Calculated properties

PBE0 run on hexagonal-diamond germanium (space group P63/mmc), (10-10)-plane biaxial strain: -2.4% finished: theoretical band gap = 0.61 eV
DFT (PBEsol) run on L11 NiCu (space group R-3m) finished: formation enthalpy = 0.01 eV atom⁻¹
DFT-LDA run on rhombohedral Pb2ZrNbO6 (space group R3m) finished: density of states N(E) averaged over approximately EF ± 0.2 eV = 0.346 states/eV per atom
rev-vdW-DF2 run on monoclinic Al2B4N5As (space group Cm) (remark: doubtful: the cells may differ in a second way, such as a distortion that only some of them made, so their differences needn't come from the stated change) finished: density of states N(E) averaged over approximately EF ± 0.4 eV = 0.058 states/eV per atom
r2SCAN+rVV10 run on orthorhombic ordered NaMnP0.25As0.75 (space group Pmm2) finished: density of states N(E) averaged over approximately EF ± 0.4 eV = 0.549 states/eV per atom, spin polarization near the Fermi level = -14.95 %, max. atomic spin moment ms = 2.516 μ_B
HSE06@PBE run on PbF2 (space group Fm-3m) finished: theoretical minimum direct band gap = 5.826 eV; vs experimental value: band gap 5.0 eV (CaF2 type, approximate)
DFT-LDA run on zinc-blende GaAs (space group F-43m) finished: theoretical minimum direct band gap = 0.429 eV; vs experimental value: band gap 1.42 eV (zincblende, 300 K, spectroscopic ellipsometry)
LAK run on trigonal HfZr2VTe8 (space group P3m1) finished: density of states N(E) averaged over approximately EF ± 0.4 eV = 0.354 states/eV per atom, spin polarization near the Fermi level = 30.93 %, max. atomic spin moment ms = 1.732 μ_B
DFT (PBE) run on Ni2HgSi (space group P4/mmm), at 16 GPa finished: volume change = -8.791 %
r2SCAN meta-GGA run on tetragonal ordered Ba0.5Ca0.5Pd2Bi2 (space group I4/mmm) finished: density of states N(E) averaged over approximately EF ± 0.2 eV = 0.447 states/eV per atom
DFT (PBE) run on LuTlSeTe (space group R3m) finished: formation enthalpy = -1.15 eV atom⁻¹
DFT (PBEsol) run on monoclinic Co2IrAl (space group C2/m), in the Co2NiAl lattice finished: density of states N(E) averaged over approximately EF ± 0.2 eV = 0.941 states/eV per atom, avg. Fermi velocity vF = 2.781 10⁵ m/s, Drude plasma energy ħω_p averaged over directions = 4.641 eV, product of resistivity and electron mean free path, averaged over directions = 7.820 10⁻¹⁶ Ω m²
DFT (PBE) run on chromatite (calcium chromate(VI)) finished: a = 7.337 Å, c-axis lattice parameter = 6.314 Å, theoretical density = 3.050 g/cc, average nearest-neighbor distance = 1.785 Å, shortest Cr–neighbor distance in the first coordination shell = 1.657 Å, distance from chromium to the furthest atom in its first coordination sphere = 1.657 Å; vs experimental value: a = 7.265 Å (tetragonal), density 3.142 g/cm³ (chromatite, from unit cell)
SevenNet-l3i5+D3(BJ) (machine-learned potential) run on trigonal ordered Mg0.5Zn0.5Se (space group P3m1) finished: bulk modulus = 54 GPa
DFT (PBEsol) run on trigonal Pb3Si3CGe5 (space group P3m1) finished: atomic volume = 23.9 Å³ per atom
DFT (PBE) run on NiAs-type chromium monoantimonide finished: theoretical density = 7.089 g/cc, average nearest-neighbor distance = 2.737 Å, a = 4.006 Å, c-axis lattice parameter = 5.857 Å, ⟨d⟩ from the Sb site to its 6 NNs = 2.737 Å; vs experimental value: density 7.11 g/cm³, a = 4.13, c = 5.51 Å (NiAs type)
DFT (PBE) run on monoclinic Ag2CuSn (space group Pm), uniaxial ε_[010] = +3.6%, ε⊥ = 0 (remark: doubtful) finished: strain-induced change in total energy = 7.130 meV/atom
DFT (PBEsol) run on orthorhombic Pb2SnTiO6 (space group Pmm2) finished: electron band mass = 0.62 m_e
SevenNet-0 (machine-learned potential) run on cubic K4SnS4 (space group P-43m) finished: formation enthalpy = -0.99 eV atom⁻¹
PW91 run on tetragonal SrCaHfTaO6 (space group I-4) finished: density of states N(E) averaged over approximately EF ± 0.2 eV = 0.243 states/eV per atom
r2SCAN+rVV10 run on cubic Ca2SnPbO6 (space group Fm-3m), in the Sr2SnPbO6 lattice finished: theoretical minimum direct band gap = 0.458 eV
revTPSS run on In2TeS (space group R-3m), at 0.5 GPa finished: density of states N(E) averaged over approximately EF ± 0.2 eV = 0.467 states/eV per atom, avg. Fermi velocity vF = 7.429 10⁵ m/s
DFT (PBE) run on monoclinic ordered Ge0.2Si0.8 (space group C2/m), [010] axis strained uniaxially by +2% finished: theoretical minimum direct band gap = 0.952 eV
DFT (PBE) run on rhombohedral In5Ga2P4As3 (space group R3m), (11-20) biaxial strain, ε∥ = +3%, ε⊥ = 0 finished: average nearest-neighbor distance = 2.595 Å, shortest Ga–neighbor distance in the first coordination shell = 2.545 Å, distance from gallium to the furthest atom in its first coordination sphere = 2.605 Å